Simulation summary

Compound; Symmetry; Case; Functional; Remark; Volume [Å³/atom]; measured
MgZnPbCrO6; R3; -; PET-OMat-S (machine-learned potential); doubtful: this method may have relaxed the cell to another structure than the given one; 11.4; -
YSiGe; P-6m2; P-6m2 configuration, 33% heteroatomic pairs; PBEsol; -; 19.8; -
PtTe2; Pa-3; -; rev-vdW-DF2; -; 24.6; PtTe2 (P-3m1): volume 24.43 Å³/atom (diffraction)
Pd6Ni; C2/m; -; r2SCAN; -; 14.5; -
RuRhCo4; C2/m; -; PBEsol; -; 12.5; -
NbCo4Al3; I4/mmm; -; r2SCAN+rVV10; -; 12.2; -
SrBiSbB2O7; R3; -; r2SCAN; -; 13.4; -
φ-AgIn2; -; uniaxial strain ∥ [110]: +1%; PBEsol; -; 21.8; unstrained AgIn2 (I4/mcm): volume 22.17 Å³/atom (diffraction)
Ta8Ru3Zn; P4/mmm; -; BEEF-vdW; -; 16.9; -
LaTa2Ge2; I4/mmm; -; PET-OMAD-S (machine-learned potential); -; 20.2; -
chalcopyrite CuAlS2; -; -; PBEsol; -; 18.2; volume 18.38 Å³/atom (diffraction)
Te2Se; P6_3mc; uniaxial strain ∥ [0001]: +3%; rev-vdW-DF2; -; 30.5; -
SrPb5Te6; C2/m; -; PET-MAD-S 1.6 (machine-learned potential); -; 35.5; -
LaLuCu2O6; R32; external pressure of 12 GPa; PBEsol; -; 10.3; -
Zr2BP; Cmcm; -; PBEsol; -; 16.0; -
C18H4Cl4As4S4; P-1; uniaxial strain ∥ [001]: -3%; rVV10; -; 15.8; -
NbCdI4; C2/m; -; r2SCAN+D3(BJ); doubtful: the cells may be in different spin or electronic states, so their differences needn't come from the stated change; 33.7; -
CuAsS4; C2/m; -; r2SCAN+D3(BJ); -; 18.2; -
PtAuAg2; R-3m; +1.2% uniaxial strain along [0001]; r2SCAN; -; 16.8; -
C3H20Cl2N2O5Pt; P-1; at 0.5 GPa; HSE06+D3(BJ); -; 8.7; C3H20Cl2N2O5Pt (P-1) at ambient pressure: volume 9.32 Å³/atom (150 K, diffraction)
InCo4NiSe8; F-43m; -; r2SCAN; -; 18.6; -
ZnTe; P6_422; -; SevenNet-l3i5 (machine-learned potential); -; 26.6; ZnTe (F-43m): volume 28.22 Å³/atom (diffraction)
Hf3NbCN3; Amm2; -0.5% biaxial strain in the (001) plane; HSE06; -; 11.4; -
H6VO3F3; R3m; -; PET-OMat-S+D3(BJ) (machine-learned potential); -; 9.5; -
CoAl6; R-3m; FM spin arrangement; PBEsol; -; 15.0; -
Zr2Nb2B3; C2/m; -; PBEsol; -; 14.7; -
ordered Ga2SiTe0.5Se0.5; I-4; external pressure of 1 GPa; r2SCAN; -; 24.0; -
Bi2RuFeO6; P4/mmm; external pressure of 10 GPa; CHGNet 0.3.0 (machine-learned potential); -; 11.9; -
In3Al3P4As2; P3m1; -; PET-OMat-S (machine-learned potential); -; 24.4; -
CoFe2Ni5; Cmmm; -; PET-OMat-S (machine-learned potential); -; 11.0; -
Ni3Pt4Cu; P4/mmm; +2% uniaxial strain along [001]; EAM (force field); -; 12.7; -
Zn2Pb3SnS6; P3m1; -; PBEsol; -; 21.9; -